First-principles data

Q: What does PET-OMat-S (machine-learned potential) give for Hg2SSe in P3m1?
A: The volume per atom is 28.9 Å³/atom.

Task: estimate the PBEsol result for Br4ClCs5 in I4/m.
Answer: computed band gap 4.38 eV

Task: estimate the PBE result for Al2N5Sc2Y in R3m.
Answer: lattice parameter along the a axis 3.148 Å, unit-cell edge length c 38.18 Å, calculated density 4.602 g/cm3 and mean NN distance 2.190 Å

Task: estimate the PBE result for Sn2Si2Ge3C in Fmm2.
Answer: lattice parameter along the a axis 7.849 Å, b lattice parameter 7.987 Å, unit-cell edge length c 11.14 Å, calculated density 4.980 g/cm3 and mean NN distance 2.224 Å

Task: estimate the PET-MAD-S 1.6 (machine-learned potential) result for Bi2MgSn in R3m.
Answer: volume per atom 37.4 Å³/atom

Task: estimate the PBEsol result for Ru.
Answer: DOS within ~0.2 eV of EF 0.795 states/eV per atom, average band velocity magnitude at EF 6.574 10⁵ m/s, GH 219.7 GPa, VRH-averaged elastic modulus E 544.0 GPa, elastic tensor component C11 631.1 GPa and elastic tensor component C12 196.4 GPa
As measured, Ru (P63/mmc) has a shear modulus of 170 GPa (hexagonal, 293 K), a Young's modulus of 417 GPa (cph), a C11 of 562.6 GPa (hcp, single crystal, 298 K, adiabatic) and a C12 of 188 GPa (hexagonal, single crystal, 298 K).

Task: estimate the PW91 result for MoN2W in P-3m1 (+3% shear strain between [0001] and [1-100]).
Answer: DOS within ~0.2 eV of EF 0.455 states/eV per atom and average band velocity magnitude at EF 7.100 10⁵ m/s

Q: What does LDA give for Mg4N4Os in P-43m (remark: doubtful)?
A: The magnetization M is 0.00 μB/atom.

Q: What does LDA give for GeSi2O6 in C222?
A: The lattice parameter along the a axis is 5.130 Å, the b lattice parameter is 9.002 Å, the unit-cell edge length c is 5.663 Å, the calculated density is 2.855 g/cm3 and the mean NN distance is 1.628 Å.

Task: estimate the HSEsol result for CoF4Na in Cmmm (-1.5% biaxial strain in the (001) plane).
Answer: largest local magnetic moment (spin contribution) 3.287 Bohr magnetons

Task: estimate the PBE result for AsPV3 in P4/m.
Answer: formation energy per atom -0.67 eV/atom

Task: estimate the PBE result for Mn2O7Ta2 in Fd-3m (remark: not the ground state).
Answer: magnetization M 0.91 μB/atom

Q: What does PBEsol give for AlGa2GdO6 in Cm?
A: The largest local magnetic moment (spin contribution) is 6.769 Bohr magnetons.

Task: estimate the PBE result for rhombohedral Cr2S3.
Answer: lattice parameter along the a axis 5.919 Å, unit-cell edge length c 16.66 Å, calculated density 3.946 g/cm3 and mean NN distance 2.383 Å
When Cr2S3 (R-3) is measured, a = 5.939, c = 16.65 Å (rhombohedral) and the density is 3.77 g/cm³ (rhombohedral).

Q: What does PET-OMAD-S+D3(BJ) (machine-learned potential) give for CdHgBr2I2 in P-4m2?
A: The formation energy per atom is -0.74 eV/atom.

Task: estimate the HSE06 result for MgMnF4 in Cmmm (+2% uniaxial strain along [010]).
Answer: largest local magnetic moment (spin contribution) 4.650 Bohr magnetons

Q: What does SevenNet-l3i5 (machine-learned potential) give for Al2LaO6Y in I-42m (remark: without LO-TO splitting)?
A: The highest Γ-point phonon frequency is 722 cm-1.

Task: estimate the LDA result for HfO4Si in P-3m1.
Answer: computed direct gap Eg,dir 3.829 eV

Q: What does WC give for orthorhombic PtSi in Pnma (+1.5% uniaxial strain along [100])?
A: The computed band gap is 0.00 eV.
When unstrained PtSi (B31, Pnma) is measured, the band gap is 0 eV (a metal, no gap).

Q: What does PBEsol give for wurtzite MgO in P63mc?
A: The computed direct gap Eg,dir is 3.367 eV.
As measured, MgO (Fm-3m) has a band gap of 7.7 eV (approximate).

Task: estimate the r²SCAN+rVV10 result for S3TeTiW in P3m1.
Answer: magnetization M 0.03 μB/atom

Task: estimate the PBEsol0 result for baddeleyite-type TiO2 in P21/c.
Answer: computed direct gap Eg,dir 4.584 eV
Measurements on TiO2 (anatase, I41/amd) find a smallest direct gap of 3.98 eV (experiment quoted from earlier work).

Task: estimate the PBEsol result for Ag3Cu3Sn2 in Pmm2 (-0.75% biaxial strain in the (001) plane).
Answer: computed band gap 0.00 eV

Task: estimate the PBE result for C7GeSi6 in R3m.
Answer: electron band mass 0.45 m0

Q: What does LAK give for Cu5Mo2Ti3 in P3m1?
A: The DOS within ~0.2 eV of EF is 0.909 states/eV per atom.

Task: estimate the SevenNet-l3i5 (machine-learned potential) result for Al4P3As in R3m (-2% uniaxial strain along [1-100]).
Answer: volume per atom 21.2 Å³/atom

Task: estimate the SCAN result for Ba2NbO6Ru in Fm-3m.
Answer: magnetization M 0.10 μB/atom

Task: estimate the SCAN result for a freestanding sheet of Hf2S5SeSn.
Answer: CBM depth below vacuum 5.55 eV

Q: What does LDA (VWN) give for a sheet of GeBi2Te4 (remark: doubtful)?
A: The computed direct gap Eg,dir is 1.166 eV.

Q: What does PBE give for HfNW in Cm?
A: The formation energy per atom is -0.78 eV/atom.

Q: What does r2SCAN give for GaP (+4.5% shear strain between [110] and [001])?
A: The computed direct gap Eg,dir is 2.014 eV.
As measured, unstrained GaP (F-43m) has a smallest direct gap of 2.78 eV (298 K, at zone centre).

Task: estimate the r2SCAN result for B2 NiAl in Pm-3m (at 4 GPa).
Answer: volume per atom 11.5 Å³/atom
Experiment gives NiAl (Pm-3m) at ambient pressure a volume of 11.96 Å³/atom (diffraction).